Simulation summary

[r2SCANh] CsCl-type TlBr, at the r2SCAN+rVV10 geometry: calculated minimum direct band gap = 2.69 eV; vs lab value: smallest direct gap = 3.05 eV (optical)
[HSE06 hybrid DFT] PbVO₃Cl (Pnma, orthorhombic), at the r2SCAN+rVV10 geometry: calculated E_gap = 3.2 eV; vs lab value: band gap = 2.25 eV (powder, diffuse reflectance)
[vdW-DF3-opt2] Tl₂Te (C2/c, monoclinic): V/N = 33 Å³ per atom; vs lab value: volume = 32.68 Å³/atom (293 K, diffraction)
[r2SCANh] orthorhombic Ba₂SiO₄ (Pnma, orthorhombic): a = 7.507 Å, cell parameter along the b axis = 5.792 Å, cell parameter along the c axis = 10.240 Å; vs lab value: a = 7.507, b = 5.811, c = 10.22 Å (powder XRD, on the paper's own axes)
[r2SCAN0] AlVTe₂O₈ (P2₁/c, monoclinic): a = 8.002 Å, cell parameter along the b axis = 4.796 Å, cell parameter along the c axis = 17.568 Å, unit-cell angle β = 112.68 °; vs lab value: a = 7.935 Å (298 K, X-ray diffraction, on the paper's own axes)
[MACE-MPA-0 (a learned potential that was trained on PBE), at its own relaxed structure and not DFT's] B2 TiCo: formation energy from the elements = -0.4 eV atom⁻¹; vs lab value: formation enthalpy = -82.6 kJ/mol (298 K, direct synthesis calorimetry)
[HSE06 hybrid DFT] ZrSiO4 (I41/amd), on the r2SCAN structure: calculated E_gap = 6.5 eV; vs lab value: band gap = 6.5 eV (body-centred tetragonal, approximate experimental value)
[OFR2] fcc Pt: bulk modulus B0 = 282 GPa; vs lab value: bulk modulus = 277 GPa (isothermal)
[RPBE] rhombohedral CrBr₃ (remark: it relaxed far from the starting structure): highest vibrational frequency at Γ including longitudinal-transverse optical splitting = 283 cm^-1
[PET-OMat (a learned potential that was trained on PBE), at its own relaxed structure and not DFT's] Ru₂Si₃ (Pbcn, orthorhombic): formation energy from the elements = -0.6 eV atom⁻¹
[DFT (PBEsol)] K₃GdF₆ (P2₁/c, monoclinic): Gd spin moment = 6.77 μ_B
[vdW-DF3-opt2] Cs₂Sb (Pnma, orthorhombic): formation energy from the elements = -0.5 eV atom⁻¹